Cs4Au6S5 (P31m): calculated and measured properties

Volume: measured: 32.04 Å³/atom (diffraction) | calculated: PW91 34.6 Å³/atom; GGA-PBEsol 32.21 Å³/atom; PET-OMat-S (machine-learned potential) 36.11 Å³/atom; r²SCAN+rVV10 31.49 Å³/atom; GGA-PBE 36.27 Å³/atom; r²SCAN 33.44 Å³/atom; PET-MAD-S 1.6+D3(BJ) (machine-learned potential) 31.65 Å³/atom; PET-MAD-S 1.6 (machine-learned potential) 33.16 Å³/atom; PET-OMat-S+D3(BJ) (machine-learned potential) 32.18 Å³/atom
Lattice constant c: measured: 5.29 Å (diffraction) | calculated: GGA-PBEsol 5.325 Å; r²SCAN 5.366 Å
Lattice constant a: measured: 10.243 Å (single crystal, single-crystal X-ray diffraction) | calculated: GGA-PBEsol 10.24 Å; r²SCAN 10.39 Å